DFT results

With DFT-PBEsol, we obtain for Br1 Cl5 Cs2 Sn1 in I4mm a volume of 31.6 A^3/atom.
Calculations on Ag5 Li2 in C2/m with DFT-PBE yield a volume of 17.0 A^3/atom.
With DFT-PBE, we obtain for ordered MgAl0.5In1.5S4 in R-3m a volume of 22.1 A^3/atom.
Calculations on simple cubic germanium in Pm-3m with WC yield a volume of 19.1 A^3/atom. Measurements on Ge (Fd-3m) find a volume of 22.64 Å³/atom (298 K, diffraction).
Calculations on ordered GaP0.8Sb0.1As0.1 in Pm with MACE-MPA-0 (machine-learned potential) yield a volume of 21.9 A^3/atom.
With DFT-PBEsol, we obtain for Cd1 Ga3 Pt2 in Pn-3m a volume of 18.4 A^3/atom.
With DFT-PBEsol, we obtain for 3C-silicon carbide a volume of 10.4 A^3/atom. In the lab, it shows a volume of 10.35 Å³/atom (diffraction).
With SevenNet-0 (machine-learned potential), we obtain for lead hafnate (PbHfO3) in P4mm a volume of 14.6 A^3/atom. Experimentally, PbHfO3 (Pbam) has a volume of 14.12 Å³/atom (diffraction).
With PET-OMAD-S+D3(BJ) (machine-learned potential), we obtain for Mo1 Se1 Te1 in P63mc a volume of 20.6 A^3/atom.
Calculations on Bi4 Sb2 Te9 in C2/m with PET-MAD-S 1.6+D3(BJ) (machine-learned potential) yield a volume of 34.4 A^3/atom.
With DFT-PBEsol, we obtain for Cu1 Ir1 in P4/mmm a volume of 12.9 A^3/atom.
With PET-OMat-S (machine-learned potential), we obtain for TaSiAs in P4/nmm a volume of 16.3 A^3/atom. Experiment gives TaSiAs (P4/nmm) a volume of 16.03 Å³/atom (diffraction).
Calculations on C1 Ge5 Si2 in P3m1 with PET-OMAD-S (machine-learned potential) yield a volume of 19.0 A^3/atom.
Calculations on ordered CdSe0.8Te0.1S0.1 in C222 with DFT-PBE yield a volume of 30.0 A^3/atom.
Calculations on phenacite-type germanium nitride with MACE-MPA-0 (machine-learned potential) yield a volume of 12.7 A^3/atom.
Calculations on Ag3 In4 Sb1 in Pm with PET-MAD-S 1.6 (machine-learned potential) yield a volume of 23.7 A^3/atom.